Simulation summary

crystal & symmetry & case & functional & remark & result & experiment \\
\hline
TiS & P63/mmc & +3% uniaxial strain along [11-20] & SevenNet-0 (machine-learned potential) & without LO-TO splitting & highest zone-center phonon 379 cm-1 & - \\
high tridymite (silica) & - & uniaxially strained by -2.4% along [11-20] & DFT (PBEsol) & - & electron effective mass 0.59 m_e & SiO2 (amorphous): electron mass = 0.5 m_e (film, tunnelling effective mass, thermally grown thin oxide, Fowler-Nordheim tunnelling) \\
Sn3Ga & Fm-3m, #225 & external pressure of 1.5 GPa & DFT (PBE) & - & lattice constant a 7.406 Å; density 6.964 g/cm³; mean distance to the nearest neighbour 3.207 Å; shortest distance from Sn to its first shell of neighbours 3.207 Å; longest distance from Sn to its first shell of neighbours 3.207 Å; change in volume -3.112 % & - \\
CsCl-type ZnAg & - & - & DFT (r2SCAN) & - & volume 15.6 Å³/atom & volume = 15.72 Å³/atom (diffraction) \\
willemite-II silicon nitride & I-43d, #220 & +2% strain along [111], no Poisson relaxation & DFT-LDA & - & energy relative to the unstrained cell 6.162 meV/atom; uniaxial stress, positive in tension 10.67 GPa & - \\
AgPt & Pm, #6 & - & RPBE & - & volume 17.0 Å³/atom & - \\
Ni5Lu & P6/mmm, #191 & uniaxially strained by -1% along [1-100] & DFT (PBEsol) & - & calculated band gap 0.00 eV & - \\
Sn2SSe & R-3m, #166 & at the lattice parameters of Pb2SSe & MACE-MPA-0 (machine-learned potential) & - & shear modulus (Hill average) 19.78 GPa; Young's modulus (Hill average) 49.91 GPa; elastic constant C11 58.83 GPa; elastic constant C12 19.40 GPa; elastic constant C13 25.58 GPa; elastic constant C33 55.45 GPa & - \\
ZrOHCl & Pmm2, #25 & under biaxial strain of +0.8% in the (001) plane & DFT (PBE) & - & density of states within about 0.2 eV of the Fermi level 0.573 states/eV per atom; mean Fermi velocity 2.153 10⁵ m/s; energy relative to the unstrained cell 0.849 meV/atom; mean in-plane stress, positive in tension 1.461 GPa & - \\
Sn5ZnO6 & - & two-dimensional structure & HSE06@PBE & doubtful & electron affinity 2.28 eV & - \\
Ba3W2O9 & R-3c & +2.25% shear strain between [1-100] and [0001] & DFT-LDA & doubtful & electron effective mass 2.42 m_e & - \\
m-hafnium oxide & - & under biaxial strain of -1% in the (100) plane & DFT (PBEsol) & - & volume 11.2 Å³/atom & unstrained HfO2 (P21/c): volume = 11.53 Å³/atom (diffraction) \\
Zn2SeTe & P3m1, #156 & external pressure of 8 GPa & DFT (PBEsol) & - & lowest optical phonon at the zone centre (negative if imaginary) 32.86 cm⁻¹ & - \\
ZrHf4N5 & R-3m, #166 & - & DFT (PBEsol) & - & lattice constant a 3.183 Å; lattice constant c 39.16 Å; density 12.69 g/cm³; mean distance to the nearest neighbour 2.244 Å & - \\
Al5Cu & Pmmn, #59 & - & PET-OMat-S (machine-learned potential) & - & lowest optical phonon at the zone centre (negative if imaginary) -29.32 cm⁻¹ & - \\
Ge2Au2Te5 & P-3m1, #164 & at the lattice parameters of Ge2Ga2Te5 & DFT-LDA & doubtful & density of states within about 0.2 eV of the Fermi level 0.500 states/eV per atom & - \\